Calculations on C₇H₁₃O₈N (space group P1) with r²SCAN+rVV10 shifted to the HSE06 gap yield a zero-frequency electronic refractive index of 1.56, an electronic contribution to the dielectric constant of 2.45, a refractive index n (λ = 589 nm) of 1.58, a birefringence in the long-wavelength limit of 0.051, a birefringence at 589 nm of 0.053 and an Abbe coefficient of 66.
Calculations on Al1 Ga1 N2 (space group I4̄2d) with r²SCAN shifted to the HSE06 gap yield a zero-frequency electronic refractive index of 2.11, an electronic contribution to the dielectric constant of 4.47, a refractive index n (λ = 589 nm) of 2.16, a birefringence in the long-wavelength limit of 0.007, a birefringence at 589 nm of 0.008 and an Abbe coefficient of 34. As measured, Al0.5Ga0.5N (alloy, P63mc) has an electronic permittivity of 4.4 (film, in the basal plane, infrared ellipsometry).
Calculations on α-LiUO₂(AsO₄) (space group P1̄) with r²SCAN shifted to the HSE06 gap yield a zero-frequency electronic refractive index of 1.79, an electronic contribution to the dielectric constant of 3.21, a refractive index n (λ = 589 nm) of 1.82, a birefringence in the long-wavelength limit of 0.074, a birefringence at 589 nm of 0.070 and an Abbe coefficient of 38.
With r²SCAN shifted to the HSE06 gap + SOC, we obtain for At1 Br1 Cd1 (space group P2₁/m) a zero-frequency electronic refractive index of 2.30, an electronic contribution to the dielectric constant of 5.30, a refractive index n (λ = 589 nm) of 2.53, a birefringence in the long-wavelength limit of 0.073, a birefringence at 589 nm of 0.177 and a direct absorption edge (α = 1 μm⁻¹) of 1.99 eV.